DFT results

Calculations on TaMoSe$_4$ in P$\bar{6}$m2 with r2SCAN+rVV10 yield an electronic DOS in a window of about ±0.2 eV centered on the Fermi energy of 0.403 states/eV per atom.
With DFT-PBE, we obtain for FeTi$_2$CSn in P4/mmm (with the lattice vectors of FeMn$_2$CSn) an electronic DOS in a window of about ±0.2 eV centered on the Fermi energy of 0.896 states/eV per atom, a spin polarization near the Fermi level of 2.17 % and a maximum spin magnetic moment on a single atom of 0.829 μ_B.
Calculations on Mg5S2Se2Te in I-4m2 with PET-OMat-S (machine-learned potential) yield a lowest optical-branch frequency at the BZ center (negative for an imaginary mode) of 46.49 cm-1.
With DFT (r2SCAN), we obtain for Cs$_3$LaBr$_6$ in Fm$\bar{3}$m an electron effective mass of 0.46 mₑ.
Calculations on GaAlO$_3$ in R3c (+0.75% isotropic strain within the (0001) plane) with DFT-PBEsol yield a ΔE vs. the undeformed cell of 1.481 meV per atom and a half-trace of the in-plane stress tensor (compression negative) of 3.791 GPa.
Calculations on rutile-type MgF$_2$ with DFT (LDA) yield a calculated minimum direct band gap of 6.464 eV. As measured, it has a band gap of 12.4 eV (reflectance).
With DFT-PBE, we obtain for Sc$_3$Al$_2$N$_5$ in Immm (remark: doubtful: it includes the strain energy of another functional's geometry) a formation energy per atom of -1.55 eV/atom.
Calculations on a 2D slab of SnGeSb$_4$Te$_8$ (+1% uniaxial strain along the shortest lattice vector) with rev-vdW-DF2 yield a direction-averaged hole mass m$_h$ (harmonic mean) of 0.414 mₑ.
Calculations on GaAlNSb in P3m1 with rev-vdW-DF2 yield a calculated energy band gap of 0.00 eV.
With DFT (LDA), we obtain for alpha-NiS in P6$_3$/mmc (+2.4% isotropic strain within the (0001) plane) an electronic DOS in a window of about ±0.2 eV centered on the Fermi energy of 0.658 states/eV per atom, an average Fermi velocity of 3.677 10⁵ m/s, a ΔE vs. the undeformed cell of 11.62 meV per atom and a half-trace of the in-plane stress tensor (compression negative) of 6.092 GPa.
Calculations on MoCrSi$_2$ in P2$_1$ (-1.6% isotropic strain within the (001) plane) with revPBE (remark: doubtful) yield a maximum spin magnetic moment on a single atom of 0.438 μ_B.
With MACE-MPA-0 (machine-learned potential), we obtain for BaHfS$_2$ in R3m (remark: without LO-TO splitting) a highest optical phonon frequency at Γ of 325 cm-1.